First-principles data

Compound, Symmetry, System, Functional, Remark, Result, experiment
TiSi7C8, P3m1, -, GFN1-xTB (tight binding), -, cell volume per atom 11 A^3/atom, -
CdO, F-43m, -2% biaxial strain in the (110) plane, MACE-MPA-0 (machine-learned potential), -, cell volume per atom 17 A^3/atom, unstrained CdO (Fm-3m): volume = 12.95 Å³/atom (diffraction)
orthorhombic lead hafnate, "Pbam, no. 55", uniaxial [010] strain of +0.5%, CHGNet 0.3.0 (machine-learned potential), -, E_strain 0.166 meV/atom; uniaxial stress (tension positive) 0.736 GPa, -
GaB3N3As, Cm, at 4 GPa, rev-vdW-DF2, doubtful: the gap is so narrow that the bands may be inverted, CBM effective mass 0.68 mₑ, -
ZrTaCoSi2, I-4m2, "-3% biaxial strain in the (001) plane, other dimensions held", GGA-PBE, -, density of states within about 0.2 eV of the Fermi energy 0.703 states/eV per atom; spin polarization near EF 4.80 %; maximum site-projected spin moment 1.043 μ_B; E_strain 34.97 meV/atom; mean in-plane stress (negative in compression) -12.33 GPa, -
KSnO3, P4mm, +1.8% shear strain between [100] and [001], DFT-LDA, -, density of states within about 0.2 eV of the Fermi energy 0.987 states/eV per atom, -
Hf₂CN, "R3̄m, no. 166", uniaxial [0001] strain of -0.75%, SevenNet-l3i5 (machine-learned potential), -, cell volume per atom 12 A^3/atom, -
anti-Ruddlesden-Popper Ca₄P₂O, -, "under biaxial strain of +2.25% in the (110) plane, other dimensions fixed", DFT-LDA, -, average nearest-neighbour interatomic distance 2.523 Å; minimum first-shell coordination distance d_min of O 2.230 Å; maximum distance from O to its first-shell neighbors 2.230 Å, -
Na2NiO6, R-3, -, GGA-PBE, -, cell volume per atom 11 A^3/atom, -
Ge₂As₂O₅, "P3̄m1, no. 164", same cell size and shape as Ge₂V₂O₅, DFT-LDA, -, density of states within about 0.2 eV of the Fermi energy 0.751 states/eV per atom, -
Ni₂FeCo, "Pmm2, no. 25", -, PET-OMat-S (machine-learned potential), -, K0 65 GPa, -
InAlPAs, Pmm2, -, CHGNet 0.3.0 (machine-learned potential), -, cell volume per atom 25 A^3/atom, -